formula & symmetry & case & experiment & functional & remark & result \\
\hline
tetragonal TiNb$_{4}$C$_{4}$ & I4/m & - & - & DFT (LDA) & - & DOS within ~0.2 eV of E$_{F}$ 0.489 states/eV per atom \\
monoclinic BaSe$_{3}$ & Pc & neutral Se vacancy (site 1 of 3), 32-atom cell & undoped BaSe3 (P-421m): band gap = 1.6 eV (powder, optical absorption edge) & evGW0@r2SCAN & - & computed largest E$_{g}$ near the Fermi energy 1.899 eV; computed E$_{gap}$ (HOMO-LUMO) 1.899 eV \\
rhombohedral Ti$_{2}$AlC & R-3m & neutral Ti vacancy, 28-atom cell & - & vdW-DF-C09 & - & DOS within ~0.4 eV of E$_{F}$ 0.532 states/eV per atom \\
Cs2AuMnBr6 & I4/mmm & (100) surface, 7.7 Å film & - & r2SCAN+rVV10 & - & largest on-site spin moment 3.924 μ_B \\
orthorhombic In$_{3}$GaTeSe$_{3}$ & Pmn2$_{1}$ & neutral Se-on-Ga antisite defect, 32-atom cell, from the pure elements & - & r2SCAN+D3(BJ) & - & E$_{f}$ 1.99 eV \\
Ti4Mo & P21/m & (100) surface, 8.9 Å film & - & DFT-PBEsol & - & work function φ 3.86 eV \\
rhombohedral Ti$_{17}$PbO$_{18}$ & R3m & - & - & hybrid DFT (HSE06) & - & DOS within ~0.4 eV of E$_{F}$ 0.138 states/eV per atom \\
GeSi3 & I-42d & (110) surface, 7.8 Å film, hydrogen-capped & - & hybrid DFT (HSE06) & - & nucleus-to-nucleus film thickness excluding hydrogen atoms 5.831 Å; minimum interatomic distance excluding H atoms 2.340 Å \\
MgZn4S3Te2 & R3m & (11-20) surface, 6.0 Å film & - & hybrid DFT (HSE06) & - & computed smallest direct gap 3.095 eV \\
Pt2Fe3Si2 & C2/m & - & - & SevenNet-0 (machine-learned potential) & - & G$_{H}$ 40.70 GPa; Young's modulus E in the Hill approximation 114.4 GPa; highest Γ-point phonon frequency of the simulation cell 319.4 cm^-1; ν (Hill average) 0.405; polycrystalline longitudinal sound velocity 4.745 km s⁻¹; shear sound speed (polycrystalline) 1.897 km s⁻¹ \\
tetragonal La$_{2}$AsSb & P4/mmm & (110)-oriented surface, 12.6 Å film & - & hybrid DFT (HSE06) & - & work function φ 4.00 eV \\
rhombohedral Yb$_{2}$PdIr$_{3}$ & R-3m & - & - & SevenNet-l3i5 (machine-learned potential) & - & Debye temperature from elastic wave velocities 230.6 K \\
monoclinic VPt$_{3}$ & P2$_{1}$/m & (001)-oriented surface, 8.9 Å film & - & DFT (r2SCAN) & doubtful & mean nearest-neighbour distance 2.642 Å; extent of the slab's atomic coordinates along the surface normal 6.792 Å; shortest interatomic contact 2.612 Å \\
MnPtCuAl & F-43m & - & - & PBEsol+DMFT & - & largest long-lived d-shell local moment in the paramagnetic state 3.552 μ_B; largest instantaneous d-electron local moment 3.697 μ_B \\
tetragonal Ba$_{2}$CoN$_{2}$ & I4/mmm & - & - & hybrid DFT (HSE06) & - & net spin moment 0.20 μB/atom \\
RbIF & - & (101)-oriented film, about 8 Å thick (on the ordered crystal's own axes), with Na for the outermost Rb & - & HISS & - & electron affinity 3.11 eV \\